1. BaSbO3 in #148: DFT (PBEsol) (remark: without LO-TO splitting) top optical phonon 568 cm-1; vs measured: BaSbO3 (breathing-distorted cubic perovskite, Fm-3m): highest zone-centre phonon 672 cm⁻¹ (powder, Raman scattering)
2. NbSe2 in P63/mmc: HSE06+D3(BJ) lowest optical phonon at the zone centre (negative if imaginary) 28.30 cm⁻¹
3. Zr4P2Se3S in Pm: DFT (LDA) theoretical band gap 0.00 eV
4. Ag2Au4YLa5 in #107: DFT (PBEsol) (remark: without LO-TO splitting) top optical phonon 132 cm-1
5. WMoTi6Ge4 in #12: DFT (r2SCAN) (remark: without LO-TO splitting) top optical phonon 331 cm-1
6. In2Al2ZnCdO8 in #8: DFT (r2SCAN) mean electron mass 0.27 m_e
7. alpha-yttrium dicarbide, (001) in-plane biaxial strain of -2%: DFT (PBEsol) (remark: without LO-TO splitting) top optical phonon 1637 cm-1
8. Pd2CaPAs in #107: DFT (PBEsol) volume 17.4 Å³/atom
9. Pb2NaKBr6 in #146: LC-ωPBE theoretical smallest direct gap 7.956 eV
10. magnesium indium selenide in #97: PET-OMat-S (machine-learned potential) volume 27.0 Å³/atom
11. RuNb2 in #140, at the lattice parameters of Nb2Fe: DFT (r2SCAN) theoretical band gap 0.00 eV
12. NiTiZr2 in #123: PET-OMAD-S (machine-learned potential) volume 17.6 Å³/atom